Computed values

crystal & symmetry & system & functional & volume [Å³ per atom] & lab value \\
\hline
Ti2FeNi9 & P4/mmm & - & DFT (PBEsol) & 11.1 & - \\
C6F4I2 & P21/c & +1% (001) biaxial strain & rVV10 & 17.2 & unstrained C6F4I2 (P21/c): volume 17.39 Å³/atom (180 K, diffraction) \\
BaV3O8 & C2/m & - & DFT (PBEsol) & 15.0 & - \\
Sc2FeGa4Sn2 & I4/mmm & -0.75% biaxial strain in the (001) plane & MACE-MPA-0 (machine-learned potential) & 19.1 & - \\
Mn2Hf3Si4 & C2/m & +2.25% biaxial strain in the (001) plane & DFT (PBEsol) & 15.5 & - \\
ordered CdSe0.125Te0.875 & Pmm2 & - & Stillinger-Weber (force field) & 33.1 & - \\
ScAu2O4 & I41/a & - & r2SCAN meta-GGA & 11.9 & - \\
ordered Hg0.5Zn0.5S0.75Te0.25 & R3m & - & PET-MAD-S 1.6 (machine-learned potential) & 24.7 & - \\
cubic TiS2 & Fd-3m & - & PBEsol+U & 19.2 & TiS2 (C2/m): volume 39.12 Å³/atom (diffraction) \\
Nb3Fe2Ni & I4/mmm & - & DFT (PBEsol) & 14.0 & - \\
Nb2Pd7 & C2/m & - & PET-OMat-S (machine-learned potential) & 16.1 & - \\
CuCN2 & R-3m & [0001] axis strained uniaxially by -1.5% & DFT (PBEsol) & 9.8 & unstrained CuCN2 (Cmcm): volume 10.86 Å³/atom (diffraction) \\
SnHgSeTe & I-4m2 & - & MACE-MPA-0 (machine-learned potential) & 28.5 & - \\
KYbBr3 & Pm-3m & +1.5% (111) biaxial strain & HSE06 hybrid DFT & 36.4 & - \\
Cu3IrIn8 & Pm-3m & - & DFT (PBEsol) & 20.6 & - \\
MnPt4CoNi3 & Imm2 & +2% (001) biaxial strain & MACE-MPA-0 (machine-learned potential) & 13.9 & - \\
Pb5ZnSe6 & C2/m & - & DFT (PBEsol) & 26.8 & - \\
Cu2Te & Cmcm & -1% (010) biaxial strain & r²SCAN+D3(BJ) & 18.9 & - \\
Ta3TiW2Pt2 & I4mm & - & DFT (PBEsol) & 16.2 & - \\
ordered Ti1.5Zr0.5BiP & P-3m1 & P3m1 ordered phase, 4% dissimilar pairs & r2SCAN meta-GGA & 19.6 & - \\
SrMnSb & P4/nmm & at 4.5 GPa & r2SCAN meta-GGA & 25.3 & - \\
ordered AsGaS1.5Te1.5 & R3m & - & rev-vdW-DF2 & 23.4 & - \\
Lu6WO12 & R-3 & - & r2SCAN meta-GGA & 12.9 & - \\
Ba3La3LuO9 & R3 & - & DFT (PBEsol) & 18.5 & - \\
Cu2TlAlSe4 & Aem2 & - & r2SCAN meta-GGA & 23.7 & - \\
L12 Pt3Sn & - & - & vdW-DF-cx & 16.4 & volume 16.00 Å³/atom (diffraction) \\
C18Br2F10N2S2 & P21/c & at 4 GPa & HSE06+D3 & 12.1 & C18Br2F10N2S2 (P21/c) at ambient pressure: volume 14.10 Å³/atom (110 K, diffraction) \\
Zr2S & P63/mmc & at 7.5 GPa & HSE06 hybrid DFT & 19.1 & - \\
RuMnPt3Ni & P4mm & at 2 GPa & DFT (PBEsol) & 13.6 & - \\
ZrZnInAl & Pmmm & - & DFT-LDA & 17.4 & - \\
WMn2In & P4/mmm & - & DFT (PBEsol) & 14.0 & - \\
tetragonal TlInTe2 & I4/mcm & - & PET-OMat-S (machine-learned potential) & 34.9 & volume 32.28 Å³/atom (diffraction) \\